{"formula": "TaTl3Se4", "sg": "I-43m", "xc": "r2SCAN+rVV10", "volume per atom [Å³ per atom]": 30.6}
{"formula": "Bi10Ge4O23", "sg": "P1", "xc": "r²SCAN", "volume per atom [Å³ per atom]": 15.4}
{"formula": "ordered ReGa0.5Al0.5", "sg": "P4mm", "xc": "r²SCAN", "volume per atom [Å³ per atom]": 14.1}
{"formula": "AlMgSbTe", "sg": "Pca2_1", "xc": "r2SCAN+rVV10", "volume per atom [Å³ per atom]": 31.2}
{"formula": "TaSbO4", "sg": "P2_1/c", "xc": "HSE", "volume per atom [Å³ per atom]": 14.5, "experiment": "TaSbO4 (Pnna): volume = 13.37 Å³/atom (diffraction)"}
{"formula": "ZrPtGa2", "sg": "Cmcm", "xc": "r²SCAN", "volume per atom [Å³ per atom]": 16.8}
{"formula": "Ti21Ge11", "sg": "Amm2", "xc": "r²SCAN", "volume per atom [Å³ per atom]": 16.1}
{"formula": "Fr2O", "sg": "R-3m", "xc": "r2SCAN+rVV10", "volume per atom [Å³ per atom]": 34.6}
{"formula": "ordered Cs0.5K0.5Ca3SiAs", "sg": "R3m", "xc": "r²SCAN", "volume per atom [Å³ per atom]": 33.8}
{"formula": "Dy2Se2S", "sg": "Immm", "xc": "r2SCAN+rVV10", "volume per atom [Å³ per atom]": 27.2}
{"formula": "Rh2KP2", "sg": "I4/mmm", "xc": "r²SCAN", "volume per atom [Å³ per atom]": 20.0, "experiment": "volume = 19.59 Å³/atom (diffraction)"}
{"formula": "HfCaN2", "sg": "P6_3/mmc", "xc": "r²SCAN", "volume per atom [Å³ per atom]": 13.0}
{"formula": "Co7Ge2", "sg": "P2_1/m", "xc": "r²SCAN", "volume per atom [Å³ per atom]": 11.2}
{"formula": "Bi2PdRh", "sg": "P-3m1", "xc": "r2SCAN+rVV10", "volume per atom [Å³ per atom]": 21.5}
{"formula": "La2Y2O4TeF2", "sg": "I4/mmm", "xc": "r²SCAN", "volume per atom [Å³ per atom]": 17.3}
{"formula": "GaHf2Sb3", "sg": "P-4m2", "xc": "r²SCAN", "volume per atom [Å³ per atom]": 22.1}
{"formula": "BeLa2O4", "sg": "P-6m2", "xc": "r2SCAN+rVV10", "volume per atom [Å³ per atom]": 15.0}
{"formula": "GaZn3AgS5", "sg": "P1", "xc": "HSE", "volume per atom [Å³ per atom]": 20.7}
{"formula": "TaLi2NaO4", "sg": "C2/c", "xc": "r²SCAN", "volume per atom [Å³ per atom]": 10.4}
{"formula": "Na2C2O4", "sg": "P2_1/c", "xc": "r2SCAN+rVV10", "volume per atom [Å³ per atom]": 11.4, "experiment": "volume = 11.92 Å³/atom (295 K, diffraction)"}
{"formula": "CdHg2Te2Se", "sg": "Cmc2_1", "xc": "r2SCAN+rVV10", "volume per atom [Å³ per atom]": 32.6}
{"formula": "Ce2IrAg", "sg": "P21/m", "xc": "r²SCAN", "volume per atom [Å³ per atom]": 25.3}
{"formula": "ordered Ge0.75Si0.25O2", "sg": "P-42_1m", "xc": "r²SCAN", "volume per atom [Å³ per atom]": 8.9}
{"formula": "ULa2O6", "sg": "Fddd", "xc": "HSE", "volume per atom [Å³ per atom]": 14.2}